Calculated properties

BaCaO₆Zr₂ (I4̄2m) was studied in rigid-ion Morse (force field), where its average volume per atom equals 14.0 Å³/atom.
GeSi3 (Cm) (+2% uniaxial strain along [001]) was studied in MACE-MPA-0 (machine-learned potential), where its average volume per atom equals 22.7 Å³/atom.
rock-salt LuTe (Fm-3m) was studied in r²SCAN, where its average volume per atom equals 27.2 Å³/atom. Measurements on LuTe (Fm-3m) find a volume of 26.48 Å³/atom (diffraction).
Within GGA-PBEsol, La2NCl3 (Ibam) (+1% biaxial strain in the (001) plane) is found to have an average volume per atom of 24.0 Å³/atom.
SnSi2 (C2/m) was studied in PET-OMat-S (machine-learned potential), where its average volume per atom equals 24.6 Å³/atom.
Within PET-OMAD-S (machine-learned potential), Al₃Hf₃Nb₂ (P6₃/mcm) is found to have an average volume per atom of 18.5 Å³/atom.
Within GGA-PBE, CoOPdS (R3m) (-1% (112̄0) biaxial strain) is found to have an average volume per atom of 13.2 Å³/atom.
Within PET-MAD-S 1.6+D3(BJ) (machine-learned potential), HCl (I4mm) (at 2 GPa) is found to have an average volume per atom of 15.8 Å³/atom. When HCl (Cmc21) at ambient pressure is measured, the volume is 19.77 Å³/atom (diffraction).
Within GGA-PBEsol, GaPO₄ (gallium orthophosphate) (C222₁) (uniaxial strain ε = +0.8% along [010]) is found to have an average volume per atom of 14.3 Å³/atom. Experimentally, unstrained GaPO4 (C2221) has a volume of 13.89 Å³/atom (diffraction).
wurtzite SiGe (P63mc) was studied in MS2, where its average volume per atom equals 21.4 Å³/atom.
Fe₂PdRu (P4/mmm) (uniaxial strain ε = -2.4% along [100]) was studied in MACE-MPA-0 (machine-learned potential), where its average volume per atom equals 13.7 Å³/atom.
HfO₄Sn (I4₁md) was studied in SevenNet-0 (machine-learned potential), where its average volume per atom equals 12.7 Å³/atom.